Calculated properties

Hf6CN5 [C2/m], +1.6% uniaxial deformation along [100] / PET-OMAD-S (machine-learned potential) / strain-induced change in total energy: 4.271 meV per atom / uniaxial stress (tension positive): 7.214 GPa
InAlN2 [R3m] / GW (G0W0 from PBEsol) / theoretical E_g: 1.79 eV; vs lab value: Al0.5In0.5N (alloy, wurtzite, P63mc): optical gap = 2.56 eV (film, sputtered on sapphire, degenerate n-type 10^20-10^21 cm-3, Burstein-Moss shifted)
Ta2W3CN4 [P-6m2], +1% (11-20) biaxial strain / DFT (r2SCAN) / lattice constant a: 2.937 angstrom / lattice parameter c: 14.53 angstrom / ρ: 15.14 g/cm^3 / nearest-neighbor distance averaged over all atoms: 2.192 angstrom / shortest center-to-vertex distance in the Ta coordination polyhedron: 2.219 angstrom / longest Ta–X distance (X = first-shell neighbor): 2.335 angstrom
fluorite CaF2 / GW (G0W0 from PBE) / theoretical E_g: 10.62 eV; vs lab value: band gap = 12.0 eV (fluorite)
Bi2RuCoO6 [P4/mmm] / DFT (r2SCAN) / magnetization M: 0.45 μB per atom
BPO4 [I222] / PBE+D3(BJ) / cell volume per atom: 11.7 Å^3/atom; vs lab value: BPO4 (P3121): volume = 9.48 Å³/atom (diffraction)
KCrAs2S7 [C2] / DFT-PBE / magnetization M: 0.27 μB per atom
Mg3CoF8 [Cmmm], -1% biaxial strain in the (100) plane / DFT-PBEsol / longest F–X distance (X = first-shell neighbor): 2.026 angstrom / relative change in the (100) interplanar spacing: 0.434 %
ordered Cd0.5Mg0.5S0.75Se0.25 [P3m1] / DFT-PBEsol / cell volume per atom: 24.5 Å^3/atom
Rb5Cd2As3 [I4/mmm], using the Cs5Cd2As3 cell parameters / DFT (r2SCAN) / theoretical E_g: 0.00 eV
CdI2, sheet, +2% in-plane biaxial strain / HSEsol / theoretical E_g: 3.51 eV
hexagonal C40 TiSi2 / DFT-PBEsol / cell volume per atom: 13.9 Å^3/atom; vs lab value: TiSi2 (Fddd): volume = 14.14 Å³/atom (diffraction)
Ta3HfC2 [P6_3/mmc] / DFT-PBEsol / density of states within about 0.4 eV of the Fermi energy: 0.583 states/eV per atom
L12 MgAg3 / optB88-vdW (remark: doubtful) / density of states within about 0.2 eV of the Fermi energy: 0.282 states/eV per atom / average band velocity magnitude at E_F: 12.95 10⁵ m/s
Ge3Si3N8 [R3] / DFT-PBEsol / lowest q = 0 optical phonon frequency ν_opt (minus sign if imaginary): 171.5 cm^-1
BaSnO2 [P4/nmm] / rev-vdW-DF2 / lowest q = 0 optical phonon frequency ν_opt (minus sign if imaginary): -150.4 cm^-1
SbSI [Pnma], (001)-plane biaxial strain: +2%, cell clamped out of plane / PBE+D3(BJ) / nearest-neighbor distance averaged over all atoms: 2.707 angstrom / shortest center-to-vertex distance in the Sb coordination polyhedron: 2.498 angstrom / longest Sb–X distance (X = first-shell neighbor): 2.708 angstrom
GeSi4C [P3m1] / DFT (LDA) (remark: doubtful: it includes the strain energy of another functional's geometry) / formation enthalpy: 0.32 eV per atom
ordered InTe0.5S0.5 [R-3m] / DFT-PBEsol / density of states within about 0.2 eV of the Fermi energy: 0.499 states/eV per atom / average band velocity magnitude at E_F: 7.191 10⁵ m/s
Fe2Pt3Ni3 [P4mm] / DFT-PBEsol / magnetization M: 1.16 μB per atom
IrCo3 [Cmmm] / DFT-PBEsol / longest Ir–X distance (X = first-shell neighbor): 2.562 angstrom
ordered Hf0.25Ti0.25Zr0.5O2 [I-42m], +0.75% (110) biaxial strain / DFT-PBE / lattice constant a: 5.057 angstrom / lattice parameter c: 10.59 angstrom / ρ: 6.585 g/cm^3 / nearest-neighbor distance averaged over all atoms: 1.987 angstrom / shortest center-to-vertex distance in the O coordination polyhedron: 1.854 angstrom / longest O–X distance (X = first-shell neighbor): 2.239 angstrom
CaMgS2 [P4/mmm] / DFT-PBEsol / formation enthalpy: -1.79 eV per atom
FeCoS2 [Imm2] / MACE-MPA-0 (machine-learned potential) / cell volume per atom: 12.6 Å^3/atom
Fe2Ni [P-3m1] / PW91 / density of states within about 0.2 eV of the Fermi energy: 0.964 states/eV per atom / average band velocity magnitude at E_F: 3.060 10⁵ m/s / spin polarisation of the electronic states near the Fermi level: -68.12 % / largest local spin magnetic moment μ_spin: 2.609 μ_B / total-energy difference E − E_I4/mmm: 61.34 meV per atom
CsHgBr3 [Pm-3m], -3% uniaxial deformation along [111] / DFT-PBEsol / cell volume per atom: 33.9 Å^3/atom; vs lab value: unstrained CsHgBr3 (Pm-3m): volume = 38.42 Å³/atom (diffraction)
PbHgTe2 [R-3m], at 3 GPa / DFT (r2SCAN) / lattice constant a: 4.399 angstrom / lattice parameter c: 21.25 angstrom / ρ: 9.272 g/cm^3 / nearest-neighbor distance averaged over all atoms: 3.067 angstrom / shortest center-to-vertex distance in the Te coordination polyhedron: 3.037 angstrom / longest Te–X distance (X = first-shell neighbor): 3.159 angstrom
Li2HgBi [F-43m] / PET-OMat-S (machine-learned potential) (remark: doubtful: the cell is unstable against strain in DFT) / elastic stiffness c11: 22.52 GPa / elastic stiffness c12: 40.22 GPa / elastic stiffness c44: -7.59 GPa
CaHg2Bi2 [P-3m1] / DFT-PBEsol / cell volume per atom: 29.8 Å^3/atom
rocksalt YN / DFT-PBE / cell volume per atom: 14.7 Å^3/atom; vs lab value: volume = 14.65 Å³/atom (diffraction)
HgMg3S2Se2 [P3m1] / DFT-PBEsol / Debye characteristic temperature from elastic data: 224.2 K
Li2V4O11 [C2/m] / DFT (r2SCAN) / magnetization M: 0.00 μB per atom